DFT results

Al2NiCoIr2Zr2 (space group P-4m2) | r²SCAN | length of lattice vector a: 4.399 Å | lattice constant c: 6.252 Å
Cu3AsSe4 (space group P-43m), substitutional P on the Se site, 1 of 16 replaced | r²SCAN | length of lattice vector a: 5.534 Å | average nearest-neighbor distance at the 4-coordinate dopant site: 2.247 Å | relative variation of the volume per atom: -1.260 %
ZrN (zirconium(III) nitride) (space group P-62m) | r²SCAN | length of lattice vector a: 5.477 Å | lattice constant c: 3.049 Å | crystal density: 6.617 g/cc | average nearest-neighbor distance ⟨d_NN⟩: 2.219 Å | Zr–neighbour distance averaged over the 3 closest atoms: 2.241 Å; vs experimental value: ZrN (NaCl type, Fm-3m): density 7.349 g/cm³ (X-ray density)
hafnium vanadium carbide (Hf2VC3) (space group P-3m1), substitutional N on the C site (next to 3 Hf and 3 V), 1 of 12 replaced | r²SCAN | length of lattice vector a: 3.174 Å | lattice constant c: 7.706 Å | average nearest-neighbor distance at the 6-coordinate dopant site: 2.238 Å | relative variation of the volume per atom: -0.294 %
AcCsSSe (space group R3m) | HSE | length of lattice vector a: 4.516 Å | lattice constant c: 25.15 Å | crystal density: 5.280 g/cc | average nearest-neighbor distance ⟨d_NN⟩: 3.191 Å | shortest interatomic distance: 3.013 Å
SmN (space group Fm-3m) | GGA-PBEsol | length of lattice vector a: 4.958 Å | crystal density: 8.956 g/cc | average nearest-neighbor distance ⟨d_NN⟩: 2.479 Å | Sm–neighbour distance averaged over the 6 closest atoms: 2.479 Å; vs experimental value: a = 5.048 Å (diffraction), density 8.5 g/cm³
Ta2RuFe3 (space group P63/mmc) | r²SCAN | length of lattice vector a: 4.869 Å | lattice constant c: 8.164 Å | crystal density: 12.49 g/cc | average nearest-neighbor distance ⟨d_NN⟩: 2.552 Å | shortest interatomic distance: 2.370 Å
LaRu2Ga2 intermetallic (space group I4/mmm), substitutional Pd on the Ru site, 1 of 10 replaced | r²SCAN | length of lattice vector a: 4.444 Å | lattice constant c: 9.544 Å | average nearest-neighbor distance at the 4-coordinate dopant site: 2.517 Å | relative variation of the volume per atom: 0.111 %
MgSn3O4 (space group C2/m) | HSE06+D3 | length of lattice vector a: 9.612 Å | b: 10.73 Å | lattice constant c: 7.165 Å | crystal density: 5.324 g/cc | average nearest-neighbor distance ⟨d_NN⟩: 2.090 Å | β (conventional cell): 131.4 degrees
monazite-type anhydrous calcium sulfate, substitutional Te on the S site, 1 of 4 replaced | HSE | length of lattice vector a: 6.645 Å | b: 7.057 Å | lattice constant c: 8.239 Å | average nearest-neighbor distance at the 4-coordinate dopant site: 1.801 Å | relative variation of the volume per atom: 6.134 %
Mn3Al10 (space group P63/mmc), Co substituting for Mn, 1 in 6 | r²SCAN | length of lattice vector a: 7.494 Å | lattice constant c: 7.789 Å | average nearest-neighbor distance at the 12-coordinate dopant site: 2.607 Å | relative variation of the volume per atom: -0.969 %
Mo2GeSi3 (space group P4mm), Al substituting for Ge, 1 in 4 | r²SCAN | length of lattice vector a: 3.223 Å | lattice constant c: 7.960 Å | average nearest-neighbor distance at the 10-coordinate dopant site: 2.661 Å | relative variation of the volume per atom: -0.082 %
V5Cr intermetallic (space group Cmmm), substitutional Mn on the vanadium site (site 2 of 3), x_Mn = 20% | r²SCAN | length of lattice vector a: 4.033 Å | b: 12.65 Å | lattice constant c: 2.896 Å | average nearest-neighbor distance at the 14-coordinate dopant site: 2.677 Å | relative variation of the volume per atom: -4.558 %
M-yttrium orthoniobate, substitutional Zn on the Nb site, 1 of 4 replaced | r²SCAN | length of lattice vector a: 7.032 Å | b: 10.98 Å | lattice constant c: 5.103 Å | average nearest-neighbor distance at the 4-coordinate dopant site: 1.961 Å | relative variation of the volume per atom: 0.285 %
ordered GaTe0.25Se0.25S0.5, substitutional Br on the Se site in a sheet, 1 of 4 replaced | r²SCAN | length of lattice vector a: 3.802 Å | b: 6.536 Å | geometric thickness (center to center of the outermost atoms): 5.029 Å | average nearest-neighbor distance at the 3-coordinate dopant site: 2.692 Å | change in the in-plane area per atom: 1.614 %
cubic zinc(II) sulfide, substitutional Au on the Zn site, x_Au = 6.25% | r²SCAN | length of lattice vector a: 5.403 Å | average nearest-neighbor distance at the 4-coordinate dopant site: 2.455 Å | relative variation of the volume per atom: 0.800 %
sodium fluoride (NaF3) (space group R-3m), substitutional Cl on the F site (4-fold site), 1 of 24 replaced | r²SCAN | length of lattice vector a: 3.659 Å | lattice constant c: 16.08 Å | avg. dopant–NN distance: 1.662 Å | relative variation of the volume per atom: 4.350 %
Ba2In2O5 (barium indium oxide) (space group Ima2) | HSE | length of lattice vector a: 16.62 Å | b: 6.151 Å | lattice constant c: 5.983 Å; vs experimental value: a = 16.754, b = 6.105, c = 5.973 Å (diffraction, on the paper's own axes)
ordered Ga0.875Al0.125P0.875As0.125 (space group Cm), substitutional Sb on the P site (site 1 of 7), 1 of 14 replaced | r²SCAN | length of lattice vector a: 25.61 Å | b: 3.907 Å | lattice constant c: 6.766 Å | average nearest-neighbor distance at the 4-coordinate dopant site: 2.545 Å | relative variation of the volume per atom: 2.366 %
Ba2MgGa7 (space group P-4m2), La substituting for Ba, 10% La | r²SCAN | length of lattice vector a: 4.525 Å | lattice constant c: 11.11 Å | average nearest-neighbor distance at the 16-coordinate dopant site: 3.479 Å | relative variation of the volume per atom: -0.944 %
ordered Ta0.5Nb0.5Se4 (space group P422) | r²SCAN | length of lattice vector a: 5.961 Å | lattice constant c: 6.447 Å
cesium rhodium fluoride (Cs3RhF6) (space group R-3), substitutional K on the Cs site (site 1 of 2), 1 of 9 replaced | GGA-PBEsol | length of lattice vector a: 6.584 Å | lattice constant c: 15.99 Å | average nearest-neighbor distance at the 6-coordinate dopant site: 2.568 Å | relative variation of the volume per atom: -3.820 %
indium gallium antimonide (In2Ga5Sb7) (space group P1) | r²SCAN | length of lattice vector a: 4.420 Å | b: 7.644 Å | lattice constant c: 13.29 Å
magnesium beryllium selenide (MgBeSe2) (space group I-42d) | HSE | length of lattice vector a: 5.633 Å | lattice constant c: 10.68 Å | crystal density: 3.749 g/cc | average nearest-neighbor distance ⟨d_NN⟩: 2.329 Å | shortest interatomic distance: 2.251 Å
Zr2Hf4CN5 (space group C2/m) | r²SCAN | length of lattice vector a: 5.589 Å | b: 9.701 Å | lattice constant c: 5.595 Å
rutile titanium(IV) oxide (space group P4_2/mnm), substitutional Sn on the Ti site, 1 of 8 replaced | HSE | length of lattice vector a: 4.605 Å | lattice constant c: 2.975 Å | average nearest-neighbor distance at the 6-coordinate dopant site: 2.040 Å | relative variation of the volume per atom: 2.111 %
CrPd14Ag intermetallic (space group P4/mmm) | r²SCAN | length of lattice vector a: 5.554 Å | lattice constant c: 7.787 Å
Ta6CoSn2 intermetallic (space group P31m), substitutional Bi on the Sn site, 1 of 6 replaced | r²SCAN | length of lattice vector a: 7.377 Å | lattice constant c: 3.453 Å | average nearest-neighbor distance at the 9-coordinate dopant site: 2.904 Å | relative variation of the volume per atom: 0.679 %
KCaBr3 (space group R-3) | HSE | length of lattice vector a: 7.662 Å | lattice constant c: 21.88 Å | crystal density: 2.857 g/cc | average nearest-neighbor distance ⟨d_NN⟩: 2.979 Å | shortest interatomic distance: 2.910 Å
Al3Ga3P2As4 (space group Pmm2) | r²SCAN | length of lattice vector a: 3.962 Å | b: 11.89 Å | lattice constant c: 5.599 Å
Pt2Al3 intermetallic (space group P-3m1), substitutional Zn on the Pt site, x_Zn = 5.56% | r²SCAN | length of lattice vector a: 4.226 Å | lattice constant c: 5.167 Å | average nearest-neighbor distance at the 11-coordinate dopant site: 2.731 Å | relative variation of the volume per atom: 0.252 %
HfSiC2 (space group P-4m2) | r²SCAN | length of lattice vector a: 3.299 Å | lattice constant c: 4.800 Å